Simulation summary

tetragonal MoW3O12 [P4], W-site Nb (site 1 of 3), 1 in 6
functional: DFT (PBEsol)
lattice parameter a: 5.336 Å
c lattice constant: 7.913 Å
doped-site bond distance d_avg, averaged over the 5 nearest neighbours: 1.930 Å
relative variation of the volume per atom: 4.550 %

TaSn2S5Se [P3m1], Br substituting for S (site 4 of 5), 1 in 20
functional: r2SCAN+D3(BJ)
lattice parameter a: 3.609 Å
c lattice constant: 18.01 Å
doped-site bond distance d_avg, averaged over the 3 nearest neighbours: 2.831 Å
relative variation of the volume per atom: 1.811 %

inverse perovskite potassium auride oxide
functional: DFT (PBEsol)
lattice parameter a: 5.178 Å
density: 3.950 g cm⁻³
average distance from each atom to its closest neighbor: 2.803 Å
K–neighbour distance averaged over the 2 closest atoms: 2.589 Å
measured: a = 5.24 Å (X-ray diffraction)

WTe2 (tungsten(IV) telluride), freestanding sheet
functional: DFT-LDA
lattice parameter a: 3.461 Å
geometric thickness (center to center of the outermost atoms): 3.597 Å

monoclinic Al2Ga3As4Sb [Cm], As-site Si (site 2 of 4), 1 in 12
functional: DFT (PBEsol)
lattice parameter a: 7.043 Å
b-axis length: 4.071 Å
c lattice constant: 16.85 Å
doped-site bond distance d_avg, averaged over the 4 nearest neighbours: 2.404 Å
relative variation of the volume per atom: -0.729 %

NbMo3C2N2 [P3m1]
functional: r2SCAN meta-GGA
lattice parameter a: 2.902 Å
c lattice constant: 11.45 Å

trigonal ReWS3Se [P3m1], S-site P (site 1 of 3), 8.33% P
functional: PBE+D3(BJ)
lattice parameter a: 3.161 Å
c lattice constant: 12.37 Å
doped-site bond distance d_avg, averaged over the 3 nearest neighbours: 2.401 Å
relative variation of the volume per atom: 0.894 %

zinc-blende cadmium(II) sulfide
functional: DFT (PBEsol)
lattice parameter a: 5.835 Å
density: 4.831 g cm⁻³
average distance from each atom to its closest neighbor: 2.526 Å
min. internuclear distance: 2.526 Å
measured: a = 5.82 Å (zincblende, synthetic), density 4.82 g/cm³ (cubic)

trigonal ZnMgO2 [P3m1], Mg-site Sb (site 1 of 2), 1 in 8
functional: DFT (PBE)
lattice parameter a: 3.347 Å
c lattice constant: 10.53 Å
doped-site bond distance d_avg, averaged over the 4 nearest neighbours: 2.184 Å
relative variation of the volume per atom: 3.947 %

MgTiAgTl, (110) film, about 10 Å thick
functional: DFT (PBE)
lattice parameter a: 4.810 Å
b-axis length: 6.803 Å
average distance from each atom to its closest neighbor: 2.848 Å
geometric thickness (center to center of the outermost atoms): 8.220 Å

Ga5P4As [Cm], Ge substituting for Ga (site 2 of 5), 1 in 15
functional: DFT-LDA
lattice parameter a: 6.687 Å
b-axis length: 3.861 Å
c lattice constant: 15.80 Å
doped-site bond distance d_avg, averaged over the 4 nearest neighbours: 2.386 Å
relative variation of the volume per atom: 0.435 %

rhombohedral YAlO3 (yttrium monoaluminate) [R-3c], Al-site Cd, 1 in 8
functional: DFT (PBE)
lattice parameter a: 5.419 Å
c lattice constant: 12.85 Å
doped-site bond distance d_avg, averaged over the 6 nearest neighbours: 2.178 Å
relative variation of the volume per atom: 5.134 %

tetragonal Pb2SSe [P4/mmm], Se-site I, 25% I
functional: DFT (PBEsol)
lattice parameter a: 4.310 Å
c lattice constant: 6.124 Å
doped-site bond distance d_avg, averaged over the 6 nearest neighbours: 3.184 Å
relative variation of the volume per atom: 4.972 %

trigonal GaInCu2O4 [P-3m1]
functional: DFT (PBE)
lattice parameter a: 3.189 Å
c lattice constant: 11.68 Å
density: 6.064 g cm⁻³
average distance from each atom to its closest neighbor: 1.927 Å
Ga–neighbour distance averaged over the 6 closest atoms: 2.078 Å

rhombohedral Sn3SiO8 [R-3]
functional: DFT (PBEsol)
lattice parameter a: 6.907 Å
c lattice constant: 8.818 Å

hexagonal TaSe2 (tantalum(IV) selenide) [P63/mmc]
functional: PBE+D3(BJ)
lattice parameter a: 3.425 Å
c lattice constant: 12.69 Å
density: 8.728 g cm⁻³
average distance from each atom to its closest neighbor: 2.596 Å
mean interlayer d-spacing: 6.347 Å
measured: a = 3.431 Å (2H), density 8.66 g/cm³ (2H)